DFT results

Compound & Symmetry & Case & Functional & Average volume per atom [A^3/atom] & experiment \\
\hline
Rh & Fm-3m & - & DFT (LDA) & 13.3 & volume 13.75 Å³/atom (diffraction) \\
Nb2V2CN3 & Cm & -3% uniaxial strain along [001] & DFT (PBE) & 9.9 & - \\
monoclinic Sn₃Ge₈Si₃ & Cm & - & DFT (PBE) & 25.5 & - \\
cubic Al & Fm3̄m & - & DFT (PBE) & 16.5 & volume 16.41 Å³/atom (diffraction) \\
orthorhombic Hf₃CoPd₂Ge₃ & Amm2 & - & PET-OMat-S (machine-learned potential) & 16.5 & - \\
Zr4Co7Ge6 & Im-3m & +1.2% biaxial strain in the (111) plane & SevenNet-0 (machine-learned potential) & 14.7 & - \\
tetragonal Zr₂CN & P4/mmm & - & DFT (PBE) & 12.6 & - \\
MgZnSi2O6 & R3 & - & DFT (PBEsol) & 8.9 & - \\
orthorhombic In₂B₂P₃As & Pmm2 & (100) plane strained biaxially by +1.5% & PET-OMat-S (machine-learned potential) & 18.9 & - \\
tetragonal Hf₂CS₂ & I4/mmm & - & r2SCAN+D3(BJ) & 20.3 & - \\
LiNbO3-type LiTaO₃ & - & (0001) plane strained biaxially by +1% & DFT (PBE) & 11.0 & unstrained LiTaO3 (R3c): volume 10.57 Å³/atom (293 K, diffraction) \\
vacancy-ordered double perovskite Rb₂SnBr₆ & Fm3̄m & under an applied pressure of 4 GPa & DFT (LDA) & 27.3 & - \\